| formula | space group | measured | theory | remark | result |
|---|---|---|---|---|---|
| Co₃InN | No. 221 | - | DFT (r2SCAN) | - | largest atomic magnetic moment 1.09 μB; magnetic polarization J 0.69 T; absolute spin polarisation at the Fermi level 51 %; energetic preference for ferromagnetism over the lowest-lying alternative ordering 82 meV per magnetic atom |
| In₂MnNiO₆ | No. 14 | ordered moment 3 μB (for Mn, 1.5 K, neutron powder diffraction) | r²SCAN+U | - | largest atomic magnetic moment 2.74 μB; magnetic polarization J 0.56 T; energetic preference for ferromagnetism over the lowest-lying alternative ordering 9 meV per magnetic atom |
| Mn₂O₁₃P₄ | No. 14 | - | r²SCAN+U | - | largest atomic magnetic moment 3.35 μB; magnetic polarization J 0.00 T; energetic preference for ferromagnetism over the lowest-lying alternative ordering -3 meV per magnetic atom |
| As₂CoO₆ | No. 162 | ordered moment 2.66 μB (for Co, low-temperature neutron powder diffraction) | r²SCAN+U | - | largest atomic magnetic moment 2.67 μB; magnetic polarization J 0.00 T; energetic preference for ferromagnetism over the lowest-lying alternative ordering -7 meV per magnetic atom |
| BBeFe | No. 63 | - | DFT (r2SCAN) | - | largest atomic magnetic moment 1.57 μB; magnetic polarization J 0.00 T; absolute spin polarisation at the Fermi level 0.00 %; energetic preference for ferromagnetism over the lowest-lying alternative ordering -31 meV per magnetic atom |
| AlCo₆Mn₅ | No. 65 | - | DFT (r2SCAN) | - | largest atomic magnetic moment 2.97 μB; magnetic polarization J 1.70 T; absolute spin polarisation at the Fermi level 94 %; energetic preference for ferromagnetism over the lowest-lying alternative ordering 34 meV per magnetic atom |
| CGa₂LuMn₂ | No. 123 | - | DFT (r2SCAN) | - | largest atomic magnetic moment 2.73 μB; magnetic polarization J 0.00 T; absolute spin polarisation at the Fermi level 0.00 %; energetic preference for ferromagnetism over the lowest-lying alternative ordering -44 meV per magnetic atom |
| Li₃Ni₅O₁₀ | No. 1 | - | r²SCAN+U | - | largest atomic magnetic moment 1.65 μB; magnetic polarization J 0.00 T; energetic preference for ferromagnetism over the lowest-lying alternative ordering -2.5 meV per magnetic atom |
| α-Co₃Sn₂ | - | - | DFT (r2SCAN) | - | largest atomic magnetic moment 1.63 μB; magnetic polarization J 0.64 T; absolute spin polarisation at the Fermi level 52 %; energetic preference for ferromagnetism over the lowest-lying alternative ordering 4 meV per magnetic atom |
| FeAsO3 | Pnma | - | hybrid DFT (HSE06) | - | largest atomic magnetic moment 4.02 μB; magnetic polarization J 0.00 T; energetic preference for ferromagnetism over the lowest-lying alternative ordering -97 meV per magnetic atom |
| CaCo₂O₄ | No. 88 | - | r²SCAN+U | - | largest atomic magnetic moment 1.79 μB; magnetic polarization J 0.00 T; energetic preference for ferromagnetism over the lowest-lying alternative ordering -31 meV per magnetic atom |
| CoCu₂O₆Te | No. 24 | - | r²SCAN+U | - | largest atomic magnetic moment 2.59 μB; magnetic polarization J 0.00 T; energetic preference for ferromagnetism over the lowest-lying alternative ordering -9 meV per magnetic atom |
| Ba₄Zn | No. 139 | - | DFT (r2SCAN) | - | largest atomic magnetic moment 0.13 μB; magnetic polarization J 0.00 T; absolute spin polarisation at the Fermi level 0.00 %; energetic preference for ferromagnetism over the lowest-lying alternative ordering -7 meV per magnetic atom |
| pyrochlore Lu₂Mn₂O₇ | - | saturation moment per atom 0.4727 μB (powder, 5 K, magnetization versus field) | hybrid DFT (HSE06) | - | largest atomic magnetic moment 2.68 μB; magnetic polarization J 0.60 T; energetic preference for ferromagnetism over the lowest-lying alternative ordering 6 meV per magnetic atom |
| La4Ir6O19 | I23 | - | DFT (r2SCAN) | - | largest atomic magnetic moment 0.63 μB; magnetic polarization J 0.06 T; energetic preference for ferromagnetism over the lowest-lying alternative ordering -8 meV per magnetic atom |
| FeMg₂O₆Pt | No. 146 | - | hybrid DFT (HSE06) | - | largest atomic magnetic moment 3.39 μB; magnetic polarization J 0.00 T; energetic preference for ferromagnetism over the lowest-lying alternative ordering -1 meV per magnetic atom |
| InTi₂Zn₂ | No. 139 | - | DFT (r2SCAN) | - | largest atomic magnetic moment 0.90 μB; magnetic polarization J 0.00 T; absolute spin polarisation at the Fermi level 0.00 %; energetic preference for ferromagnetism over the lowest-lying alternative ordering -10 meV per magnetic atom |
| Mn₂O₅Sr₂ | No. 55 | ordered moment 3.44 μB (for Mn, at 20 K, by neutron diffraction, on a powder) | hybrid DFT (HSE06) | - | largest atomic magnetic moment 3.17 μB; magnetic polarization J 0.00 T; energetic preference for ferromagnetism over the lowest-lying alternative ordering -60 meV per magnetic atom |
| CeNi₅ | No. 191 | - | DFT (r2SCAN) | - | largest atomic magnetic moment 0.47 μB; magnetic polarization J 0.16 T; absolute spin polarisation at the Fermi level 53 % |
| CuNi9O10 | P-1 | - | r²SCAN+U | the magnetic order is undecided | largest atomic magnetic moment 1.66 μB; magnetic polarization J 0.06 T |
| FeAlGe | Fddd | - | DFT (r2SCAN) | - | largest atomic magnetic moment 1.82 μB; magnetic polarization J 0.48 T; absolute spin polarisation at the Fermi level 5 %; energetic preference for ferromagnetism over the lowest-lying alternative ordering 22 meV per magnetic atom |
| perovskite erbium chromite | - | ordered moment 5.2 μB (orthorhombic perovskite, for Er, neutron diffraction) | r²SCAN+U | 4f moments left out | largest atomic magnetic moment 2.37 μB; magnetic polarization J 0.00 T; energetic preference for ferromagnetism over the lowest-lying alternative ordering -22 meV per magnetic atom |
| Ge₂La₃Ni | No. 62 | - | DFT (r2SCAN) | the magnetic order is undecided | largest atomic magnetic moment 0.11 μB; magnetic polarization J 0.07 T; absolute spin polarisation at the Fermi level 51 % |
| Ir₂LaO₆ | No. 162 | - | DFT (r2SCAN) | - | largest atomic magnetic moment 0.64 μB; magnetic polarization J 0.00 T; energetic preference for ferromagnetism over the lowest-lying alternative ordering -7 meV per magnetic atom |